Calculated properties

Q: What does LDA give for a (010)-oriented surface of orthorhombic ordered Zr₁.₅Ti₀.₅N (#38) (thickness t = 11.5 Å) (remark: doubtful: it includes the strain energy of another functional's geometry)?
A: The surface energy is 2.5 J/m2.

Q: What does PBE give for a (112̄0)-oriented surface of rhombohedral AlVC₂ (#160) (thickness t = 6.5 Å) (remark: doubtful: it includes the strain energy of another functional's geometry)?
A: The surface energy is 2.0 J/m2.

Task: estimate the AM05 result for cubic tantalum(IV) carbide (#216).
Answer: D(E) averaged from about 0.4 eV below to about 0.4 eV above E_F 0.375 states/eV per atom

Task: estimate the PBEsol result for a (112̄0)-oriented surface of trigonal InAl₂P₂As (#156) (thickness t = 8.0 Å).
Answer: surface energy 0.8 J/m2

Q: What does PBEsol give for InGaS3 (R3c)?
A: The calculated band-gap energy is 0.4 eV.
When InGaS3 (P61) is measured, the band gap is 2.73 eV (imaging spectroscopic ellipsometry).

Task: estimate the PBE+D3(BJ) result for Zn substituting for Al in beta-AlGaO3 (C2/m) (25% Zn).
Answer: net spin magnetization integrated over the cell 1 μB and maximum site-projected spin moment 0.129 μB

Task: estimate the PBE result for a (112̄0)-oriented surface of hexagonal ordered Ta₀.₅Nb₀.₅C (#187) (thickness t = 6.0 Å) (remark: doubtful: it includes the strain energy of another functional's geometry).
Answer: surface energy 2.5 J/m2

Q: What does HSE06 give for a (100)-oriented surface of tetragonal ordered AlP₀.₄As₀.₆ (#119) (thickness t = 7.9 Å)?
A: The calculated min. direct gap is 2.391 eV.